With RPBE, we obtain for Ga2AlAs3 (P3m1) (P3m1 order with 33% unlike pairs) (remark: doubtful: it includes the strain energy of another functional's geometry) an energy relative to the P3m1 order with 17% unlike pairs of 0.526 meV/atom.
Calculations on Al2PAs (P3m1) (-4.5% biaxial strain in the (11-20) plane, other dimensions held) with SevenNet-0 (machine-learned potential) yield an energy relative to the unstrained cell of 53.98 meV/atom and a mean in-plane stress, positive in tension of -9.387 GPa.
With PET-OMat-S (machine-learned potential), we obtain for a sheet of YCI (+2.25% uniaxial strain along a shortest lattice vector, other dimensions held) an energy relative to the unstrained cell of 3.405 meV/atom and a uniaxial stress, positive in tension of 1.998 N/m.
Calculations on Al2SeS (R3m, #160) (constrained to the Ga2SeS lattice) with PBE+D3(BJ) yield a mean distance to the nearest neighbour of 2.398 Å and a mean distance from the Al site to its 4 nearest neighbours of 2.439 Å.
Calculations on In6CrO12 (R-3) with CHGNet 0.3.0 (machine-learned potential) yield a volume of 12.4 Å³ per atom.
With DFT-r2SCAN, we obtain for Pb4PtO6 (R-3c, #167) (remark: doubtful: it includes the strain energy of another functional's geometry) a formation energy of -1.05 eV per atom.
With mBJ, we obtain for Mg2GaAl3O8 (Cm, #8) an electron effective mass of 0.41 electron masses.
With PBE+U, we obtain for BaCdNi4O8 (Imm2) a formation energy of -1.23 eV per atom.
Calculations on ZrHfCu2 (Pmma) with DFT-PBE yield a density of states at the Fermi level of 0.901 states/eV per atom.
Calculations on YLuSe2F2 (R-3m, #166) (under biaxial strain of +1.6% in the (0001) plane, other dimensions fixed) with DFT-PBE yield a calculated band gap of 1.95 eV.
With HSE06@PBE, we obtain for Na3OBr (Pm-3m, #221) a calculated band gap of 3.36 eV.
Calculations on Sr2TiSnO6 (P4/mmm, #123) (+0.5% uniaxial strain parallel to [100]) with DFT-PBEsol yield a volume of 12.7 Å³ per atom.
Calculations on a two-dimensional crystal of Zr4Se3S3Te2 with PBE+D3(BJ) (remark: doubtful) yield a work function of 5.24 eV.
With MACE-MPA-0 (machine-learned potential), we obtain for CuSnO2 (P4/nmm, #129) a lowest optical phonon at the zone centre (negative if imaginary) of 32.84 cm⁻¹.
Calculations on CsH2AsO4 (P2_1/m, #11) (-0.5% uniaxial strain parallel to [100]) with DFT-PBE yield a volume of 16.8 Å³ per atom. As measured, unstrained CsH2AsO4 (Fdd2) has a volume of 15.72 Å³/atom (diffraction).
Calculations on SiO2 (Pna2_1, #33) with DFT-PBE yield a volume of 15.6 Å³ per atom. Measurements on SiO2 (P3221) find a volume of 12.55 Å³/atom (diffraction).
Calculations on Hf2ZrTiO8 (P-4m2, #115) (under biaxial strain of +0.8% in the (001) plane) with DFT (LDA) yield a volume of 13.1 Å³ per atom.
With PET-MAD-S 1.6+D3(BJ) (machine-learned potential), we obtain for GaAlAs2 (P3m1, #156) a lowest optical phonon at the zone centre (negative if imaginary) of 69.20 cm⁻¹.
With DFT-r2SCAN, we obtain for MoAl2 (P4/mmm, #123) (under biaxial strain of -1.5% in the (001) plane) (remark: without LO-TO splitting) a highest zone-center phonon of 400 cm⁻¹.
With PET-OMAD-S (machine-learned potential), we obtain for 1T-PtSe2 (remark: doubtful: it includes the strain energy of another functional's geometry) a formation energy of -0.41 eV per atom.
With optB88-vdW, we obtain for TiMo (Cmmm, #65) (-2.4% uniaxial strain parallel to [010]) a calculated band gap of 0.00 eV.
Calculations on Cr3Re (P4/mmm, #123) with DFT-r2SCAN yield a density of states within about 0.2 eV of the Fermi level of 0.991 states/eV per atom and a mean Fermi velocity of 3.783 10⁵ m/s.
With PET-OMat-S+D3(BJ) (machine-learned potential), we obtain for In8TeSSe6 (R3m, #160) a formation energy of -0.47 eV per atom.
Calculations on YScO3 (P2/m, #10) (under biaxial strain of +0.5% in the (001) plane) with DFT-PBE yield a longest distance from O to its first shell of neighbours of 2.890 Å and a strain normal to the (001) plane of -0.521 %.
With DFT-PBE, we obtain for SrCa3Hg2Sn2 (P-4m2, #115) (-1.5% uniaxial strain parallel to [001]) a mean transverse strain of 0.264 %.
With DFT-r2SCAN, we obtain for a sheet of W3MoS7Te a lattice constant a of 3.231 Å, a lattice constant b of 11.13 Å, a mean distance to the nearest neighbour of 2.430 Å, a height between the outermost atoms of 3.610 Å, a shortest distance from Mo to its first shell of neighbours of 2.401 Å and a longest distance from Mo to its first shell of neighbours of 2.421 Å.
Calculations on Hf2CS MAX phase with DFT-r2SCAN (remark: doubtful) yield a density of states within about 0.2 eV of the Fermi level of 0.178 states/eV per atom.
With revPBE, we obtain for layered LiCoO2 (uniaxial ε_[0001] = +4.5%, ε⊥ = 0) a calculated band gap of 0.99 eV.
With DFT-r2SCAN, we obtain for wurtzite AgBr (P6_3mc, #186) a lowest optical phonon at the zone centre (negative if imaginary) of 13.45 cm⁻¹, a mean electronic relative permittivity of 3.957 and a long-wavelength refractive index (mean over directions) of 1.989. Experimentally, AgBr (Fm-3m) has an electronic permittivity of 4.6 (from n squared) and a refractive index of 2.2 (infrared).
Calculations on anatase TiO2 (I4_1/amd, #141) (under biaxial strain of -1.2% in the (001) plane) with DFT-PBEsol yield an electron effective mass of 0.57 electron masses. In the lab, unstrained TiO2 (anatase, I41/amd) shows an electron mass of 1 m_e (approximate).
With PET-OMat-S (machine-learned potential), we obtain for IrCu2Al3 (P4/mmm, #123) (remark: without LO-TO splitting) a highest zone-center phonon of 361 cm⁻¹.
Calculations on CsKFe4As4 (Cmmm, #65) (-0.75% uniaxial strain parallel to [100]) with MACE-MPA-0 (machine-learned potential) yield a volume of 20.9 Å³ per atom.